HSE06 gives Ag2ZnSiS2Te2 in No. 42 a volume per atom of 25.4 A^3/atom.
AM05 gives Sr2PdO4 in No. 65 a volume per atom of 16.6 A^3/atom.
r2SCAN-L predicts that SrAl2Te4 in No. 97 (biaxially strained by -0.75% in the (001) plane) has a volume per atom of 33.1 A^3/atom.
mBEEF predicts that NaCl-type SrS (ε_[111] = +1.6%, uniaxial) has a volume per atom of 28.3 A^3/atom. In the lab, unstrained SrS (Fm-3m) shows a volume of 27.14 Å³/atom (diffraction).
r2SCAN+rVV10 predicts that BaIrSiO6 in No. 149 (ε_[11-20] = +2%, uniaxial) has a volume per atom of 13.8 A^3/atom.
SCAN+rVV10 predicts that orthorhombic LaScO3 (biaxially strained by +1.6% in the (001) plane) has a volume per atom of 13.5 A^3/atom. As measured, unstrained LaScO3 (Pnma) has a volume of 13.31 Å³/atom (diffraction).
MACE-MPA-0 (machine-learned potential) gives CaPbSe2 in No. 123 a volume per atom of 28.6 A^3/atom.
MACE-MPA-0 (machine-learned potential) predicts that CaTaVO6 in Cm has a volume per atom of 13.5 A^3/atom.
r²SCAN predicts that TiMoCu in No. 129 (biaxially strained by -0.75% in the (100) plane) has a volume per atom of 14.3 A^3/atom.
PBEsol gives Pt in No. 139 a volume per atom of 15.2 A^3/atom. Measurements on Pt (Fm-3m) find a volume of 15.09 Å³/atom (diffraction).
PBEsol gives LiGaSe2 in No. 115 a volume per atom of 22.7 A^3/atom. Experimentally, LiGaSe2 (Pna21) has a volume of 22.98 Å³/atom (diffraction).
PET-OMat-S (machine-learned potential) predicts that CaBe5P4 in No. 164 has a volume per atom of 14.1 A^3/atom.
r2SCAN+SOC predicts that Ta2W3Ge in No. 166 has a volume per atom of 16.7 A^3/atom.
SevenNet-0 (machine-learned potential) gives ordered Mg1.75Zn0.25Sn in No. 215 a volume per atom of 25.9 A^3/atom.
N12 predicts that ordered CaZn0.5Hg0.5As in No. 8 has a volume per atom of 23.4 A^3/atom.
PET-MAD-S 1.6+D3(BJ) (machine-learned potential) gives AlSbSiS in P3m1 a volume per atom of 25.0 A^3/atom.